Calculated properties

Crystal	Symmetry	Case	Theory	Remark	Magnetic moment [μB per atom]	experiment
Mn3IrRhS8	Cm	at 4 GPa	r2SCAN	-	0.85	-
AlCo2Mn	No. 225	-	r2SCAN	-	1.04	saturation moment per atom 1.018 μB
RuNi3Cu4	Cmm2	+3.38% shear strain between [010] and [100]	OFR2	-	0.16	-
In2FeS4	No. 82	-1% equibiaxial strain in (110)	r2SCAN	-	0.57	-
RuW	No. 221	constrained to the TiRu lattice	HSE06	-	0.69	-
GaCoCrRu	No. 216	-	r²SCAN+rVV10	-	0.54	-
Ho2CN2O2	No. 164	at 10 GPa	CAM-B3LYP	-	1.14	-
CrBO4	No. 82	-	PBEsol	-	0.17	-
Pd5Pt2Fe2	No. 12	moments aligned ferromagnetically	PBEsol	-	0.91	-
AuEu	No. 63	-	EV93	-	3.70	-
NiLaO3	No. 127	-	r2SCAN	-	0.20	-
VBaNaF6	No. 149	-0.5% equibiaxial strain in (0001)	r2SCAN	-	0.22	-
CrAgP2S6	No. 13	-2.4% [001] uniaxial strain	r²SCAN+rVV10	not the ground state	0.30	-
CsCrTe2	R3m	at 1.5 GPa	HSE06	-	0.75	-
Na2Ni5Ge4O14	P-1	-	r2SCAN	-	0.08	-
TiTaCr2N4	Pmm2	at 4.5 GPa	r2SCAN	doubtful	0.52	-
Pd5Co	No. 155	-1% equibiaxial strain in (0001)	PBEsol+SOC	-	0.63	-
Co4Cu	R-3m	-	BEEF-vdW	-	1.28	-
SnCr2CuO6	No. 146	-	PBEsol	-	0.50	-
PbCoNi2	No. 216	constrained to the Ni2CoSn lattice	PBEsol	doubtful	0.00	-
Al5Mn2Mo	No. 139	-4.5% [100] uniaxial strain	SCAN+rVV10	-	0.68	-
CuOF	No. 12	-	rVV10	-	0.29	-
MnCl2	No. 36	-	LDA	-	0.00	-
Co4PdCu	P-6	on the lattice of Co4NiCu	r2SCAN	-	1.26	-
Au6MnHf	No. 12	+3.6% [010] uniaxial strain	OFR2	-	0.54	-
Ti3Se4	No. 12	strained +3.6% in shear between [010] and [001]	PBEsol	-	0.02	-
Ir5CoSi3	No. 119	-	PBEsol+SOC	doubtful	0.04	-
ordered HgMnSe0.5Te1.5	No. 156	-	HSE06	-	1.25	-
PdPt2Fe8Mn	No. 38	strained +6.75% in shear between [001] and [010]	r2SCAN	not the ground state	2.39	-
PuIn2	P6/mmm	-	rMS-RPBEl	not the ground state	2.01	-
V2Hf3O10	No. 166	-	r2SCAN	-	0.13	-
VPd5Te	P4/mmm	-	r2SCAN	-	0.00	-